Calculated properties

GFN1-xTB (tight binding) run on wurtzite GaAs in P63mc (remark: without LO-TO splitting) finished: highest optical phonon frequency at Γ = 216 cm^-1; vs lab value: GaAs (P63mc): highest zone-centre phonon 267 cm⁻¹ (nanostructure, Raman scattering at room temperature)
DFT (PBE) run on Ga2AlInS6 in Cm finished: effective mass of electrons = 0.19 m0
r2SCAN meta-GGA run on cristobalite-type boron phosphate finished: elastic stiffness constant C33 = 177.7 GPa, elastic stiffness constant C44 = 70.42 GPa, Voigt-Reuss-Hill Poisson ratio ν_VRH = 0.118, polycrystalline longitudinal elastic wave velocity vl = 7.384 km s⁻¹, transverse acoustic velocity vT in polycrystalline form = 4.859 km s⁻¹, θD from elastic constants = 723.2 K
vdW-DF-C09 run on Ba2LaTaO6 in R-3 finished: mean atomic volume = 15.9 Å3/atom
DFT-LDA run on wurtzite zinc oxide, uniaxial strain ε = +1% along [1-100] finished: lowest zone-center optical phonon frequency (negative if imaginary) = 89.98 cm^-1
PBE+D3(BJ) run on copper aluminum ditelluride (CuAlTe2) in Amm2 finished: density of states within about 0.2 eV of the Fermi energy = 0.237 states/eV per atom, average band velocity magnitude at EF = 8.742 10⁵ m/s
DFT (PBEsol) run on Ca2TiZrO6 in P4/mmm, under an applied pressure of 8 GPa (remark: doubtful) finished: hole effective mass (harmonic mean over directions) = 1.214 m0
PW91 run on bismuth tantalate (BiTaO4) in Cmmm finished: mean atomic volume = 14.7 Å3/atom; vs lab value: BiTaO4 (Pnna): volume 13.72 Å³/atom (diffraction)
r²SCAN+rVV10 run on PdReSe2Te2 in Pm, constrained to the PtReSe2Te2 lattice finished: average nearest-neighbor distance ⟨dNN⟩ = 2.554 angstrom, ⟨dNN⟩ (Pd site, 6-fold coordination) = 2.646 angstrom
DFT (PBEsol) run on ZrHf3C3Sn in P3m1, at 6 GPa finished: ρ = 9.910 g/cm3, average nearest-neighbor distance ⟨dNN⟩ = 2.230 angstrom, ⟨dNN⟩ (Zr site, 4-fold coordination) = 2.721 angstrom
SCAN run on ZrWN2 in P-6, -3% biaxial strain in the (0001) plane finished: density of states within about 0.4 eV of the Fermi energy = 0.150 states/eV per atom
DFT (PBE) run on SbGaNAs in Pmm2 finished: mean atomic volume = 20.1 Å3/atom
DFT-LDA run on manganese (Mn) in Fm-3m (remark: doubtful) finished: density of states within about 0.2 eV of the Fermi energy = 1.526 states/eV per atom, average band velocity magnitude at EF = 3.952 10⁵ m/s
DFT-LDA run on NaMgAs in P4/nmm finished: mean atomic volume = 22.1 Å3/atom; vs lab value: volume 23.18 Å³/atom (diffraction)
Stillinger-Weber (force field) run on Hg8S4Te3Se in P3m1 finished: lowest zone-center optical phonon frequency (negative if imaginary) = 34.14 cm^-1
HSE06@PBE run on CsBiF4 in R-3m finished: calculated min. direct gap = 6.099 eV
DFT (PBE) run on Sb4Ga2PNAs4 in C222 finished: ρ = 5.211 g/cm3, average nearest-neighbor distance ⟨dNN⟩ = 2.467 angstrom, unit-cell edge length a = 6.466 angstrom, cell parameter along the b axis = 15.14 angstrom, lattice constant c = 6.321 angstrom, average distance from the Sb site to the atoms in its nearest-neighbour shell = 2.285 angstrom
GFN1-xTB (tight binding) run on Al5NP3As in Imm2 finished: θD from elastic constants = 441.7 K
MACE-MPA-0 (machine-learned potential) run on CoFe3 in P4/mmm, -1.5% (001) biaxial strain finished: total energy per atom referenced to zero strain = 4.976 meV per atom, ⟨σ∥⟩ (tension positive) = -4.417 GPa
DFT (PBEsol) run on MgIr2O4 in Fd-3m (remark: doubtful) finished: hole effective mass (harmonic mean over directions) = 5.657 m0
HSE06 hybrid DFT run on CdHgS2 in P-6m2 finished: calculated min. direct gap = 0.894 eV
DFT (PBE) run on Pd4GeSi in P-6m2 finished: mean atomic volume = 14.9 Å3/atom
DFT (PBE) run on anatase titanium dioxide, +3% (001) biaxial strain finished: mean atomic volume = 11.9 Å3/atom; vs lab value: unstrained TiO2 (I41/amd): volume 11.35 Å³/atom (298 K, diffraction)
DFT (PBE) run on zinc-blende GaSb in F-43m, -4.5% biaxial strain in the (111) plane, other dimensions held finished: average nearest-neighbor distance ⟨dNN⟩ = 2.602 angstrom, minimum first-shell distance around Ga = 2.602 angstrom, longest Ga–X distance (X = first-shell neighbor) = 2.639 angstrom